cubic ScRu2 (Fd-3m, No. 227) was studied in r2SCAN meta-GGA, where its Hill-averaged Poisson ratio equals 0.407, its aggregate compressional wave velocity VP equals 5.514 km/s, its shear sound speed (polycrystalline) equals 2.185 km/s and its θD from the mean sound velocity equals 291.6 K.
tetragonal V5MnFe4 (P4/mmm, No. 123) was studied in DFT (PBEsol), where its Hill-averaged Poisson ratio equals 0.358, its aggregate compressional wave velocity VP equals 6.655 km/s, its shear sound speed (polycrystalline) equals 3.134 km/s and its θD from the mean sound velocity equals 466.2 K.
AlSb (F-43m) was studied in r2SCAN meta-GGA, where its Hill-averaged Poisson ratio equals 0.257, its empirical Vickers hardness estimate equals 4.886 GPa, its aggregate compressional wave velocity VP equals 4.869 km/s, its shear sound speed (polycrystalline) equals 2.783 km/s and its θD from the mean sound velocity equals 297.8 K. Experiment gives AlSb (F-43m) a Poisson's ratio of 0.33 (zincblende), a Knoop hardness of 4 GPa, a longitudinal speed of sound of 4.85 km/s (298 K), a transverse speed of sound of 2.84 km/s and a Debye temperature of 292 K (referred to 0 K).
Within optPBE-vdW, rock-salt CaO (Fm-3m) is found to have a Hill-averaged Poisson ratio of 0.214, an aggregate compressional wave velocity VP of 7.986 km/s, a shear sound speed (polycrystalline) of 4.819 km/s and a θD from the mean sound velocity of 655.8 K. As measured, it has a Poisson's ratio of 0.21 (polycrystal, 298 K), a longitudinal speed of sound of 7.933 km/s (rock salt, 273 K, Hill average of single-crystal constants, ultrasonic pulse), a transverse speed of sound of 4.932 km/s (rock salt, 298 K, Hill average of single-crystal constants, ultrasonic pulse) and a Debye temperature of 674.9 K (rock salt, 298 K, from elastic constants, Hill average, pulse ultrasonics).
Within DFT (PBEsol), cubic MgYCu4 (F-43m, No. 216) is found to have a Hill-averaged Poisson ratio of 0.295, an aggregate compressional wave velocity VP of 5.025 km/s, a shear sound speed (polycrystalline) of 2.709 km/s and a θD from the mean sound velocity of 364.3 K.
cubic Ti5Ni3 (Im-3m, No. 229) was studied in r2SCAN meta-GGA, where its Hill-averaged Poisson ratio equals 0.433, its aggregate compressional wave velocity VP equals 5.380 km/s, its shear sound speed (polycrystalline) equals 1.847 km/s and its θD from the mean sound velocity equals 259.4 K.
orthorhombic ZrRhPdCo (Pmmm, No. 47) was studied in DFT (PBEsol), where its Hill-averaged Poisson ratio equals 0.289, its aggregate compressional wave velocity VP equals 5.673 km/s, its shear sound speed (polycrystalline) equals 3.088 km/s and its θD from the mean sound velocity equals 420.8 K.
pyrite-type GeO2 was studied in DFT-LDA, where its Hill-averaged Poisson ratio equals 0.244, its aggregate compressional wave velocity VP equals 8.351 km/s, its shear sound speed (polycrystalline) equals 4.860 km/s and its θD from the mean sound velocity equals 781.2 K. Measurements on GeO2 (amorphous) find a Debye temperature of 307 K (from elastic constants, sound velocities). Measurements on GeO2 (amorphous, vitreous) find a Poisson's ratio of 0.19 (77 K). Measurements on GeO2 (rutile, P42/mnm) find a longitudinal speed of sound of 8.56 km/s (293 K, Hill average of single-crystal elastic constants, ultrasonic pulse) and a transverse speed of sound of 4.9 km/s (298 K).
cubic LiLuPtGe (F-43m, No. 216) (on the lattice of LiLuNiGe) was studied in r2SCAN meta-GGA, where its Hill-averaged Poisson ratio equals 0.331, its aggregate compressional wave velocity VP equals 4.751 km/s, its shear sound speed (polycrystalline) equals 2.390 km/s and its θD from the mean sound velocity equals 326.2 K.
cubic TaSb (P213, No. 198) was studied in DFT (PBEsol), where its Hill-averaged Poisson ratio equals 0.302, its aggregate compressional wave velocity VP equals 4.459 km/s, its shear sound speed (polycrystalline) equals 2.373 km/s and its θD from the mean sound velocity equals 293.4 K.
Within r2SCAN meta-GGA, half-Heusler HfPtPb is found to have a Hill-averaged Poisson ratio of 0.315, an aggregate compressional wave velocity VP of 3.893 km/s, a shear sound speed (polycrystalline) of 2.022 km/s and a θD from the mean sound velocity of 240.0 K.
Within DFT (PBEsol), cubic Zr6AuSn (Pm-3, No. 200) is found to have a Hill-averaged Poisson ratio of 0.271, an aggregate compressional wave velocity VP of 4.920 km/s, a shear sound speed (polycrystalline) of 2.758 km/s and a θD from the mean sound velocity of 332.4 K.